We ran a learned potential, at 300 K with vibrations, on a structure that the potential relaxed and DFT didn't on K4Li3As7Te7O42 (P3) and found that its vibrationally corrected equilibrium volume at 300 K (machine learning interatomic potential) is 13.96 Å3/atom.

We ran a learned potential, at 300 K with vibrations, on a structure that the potential relaxed and DFT didn't on tetragonal LaVO4 (I41/amd) and found that its vibrationally corrected equilibrium volume at 300 K (machine learning interatomic potential) is 15.14 Å3/atom. In experiments on LaVO4 (P21/c), the volume is 13.90 Å³/atom (293 K, diffraction).

We ran a learned potential, at 300 K with vibrations, on a structure that the potential relaxed and DFT didn't on MgGe2F6 (C2/c) and found that its vibrationally corrected equilibrium volume at 300 K (machine learning interatomic potential) is 19.28 Å3/atom.

When ordered Mg0.5Hg0.5Te (I-42d) is calculated with a learned potential, at 300 K with vibrations, on a structure that the potential relaxed and DFT didn't, the vibrationally corrected equilibrium volume at 300 K (machine learning interatomic potential) is 33.42 Å3/atom.

When CuScW2O8 (P-1) is calculated with a learned potential, at 300 K with vibrations, on a structure that the potential relaxed and DFT didn't, the vibrationally corrected equilibrium volume at 300 K (machine learning interatomic potential) is 11.87 Å3/atom.

We ran a learned potential, at 300 K with vibrations, on a structure that the potential relaxed and DFT didn't on Ba4Mo13O14N7 (P4/mmm) and found that its vibrationally corrected equilibrium volume at 300 K (machine learning interatomic potential) is 12.33 Å3/atom.

We ran a learned potential, at 300 K with vibrations, on a structure that the potential relaxed and DFT didn't on BiPd2O4 (I41/a) and found that its vibrationally corrected equilibrium volume at 300 K (machine learning interatomic potential) is 12.23 Å3/atom.

We ran a learned potential, at 300 K with vibrations, on a structure that the potential relaxed and DFT didn't on CsTi2OTe2 (P4/mmm) and found that its vibrationally corrected equilibrium volume at 300 K (machine learning interatomic potential) is 24.86 Å3/atom.

When Cs2BaBr4 (I-42d) is calculated with a learned potential, at 300 K with vibrations, on a structure that the potential relaxed and DFT didn't, the vibrationally corrected equilibrium volume at 300 K (machine learning interatomic potential) is 39.04 Å3/atom.

We ran a learned potential, at 300 K with vibrations, on a structure that the potential relaxed and DFT didn't on LuCuW2O8 (P-1) and found that its vibrationally corrected equilibrium volume at 300 K (machine learning interatomic potential) is 12.50 Å3/atom. As measured, LuCuW2O8 (P2/c) has a volume of 12.02 Å³/atom (diffraction).

When MgSn2F6 (P21/c) is calculated with a learned potential, at 300 K with vibrations, on a structure that the potential relaxed and DFT didn't, the vibrationally corrected equilibrium volume at 300 K (machine learning interatomic potential) is 18.46 Å3/atom.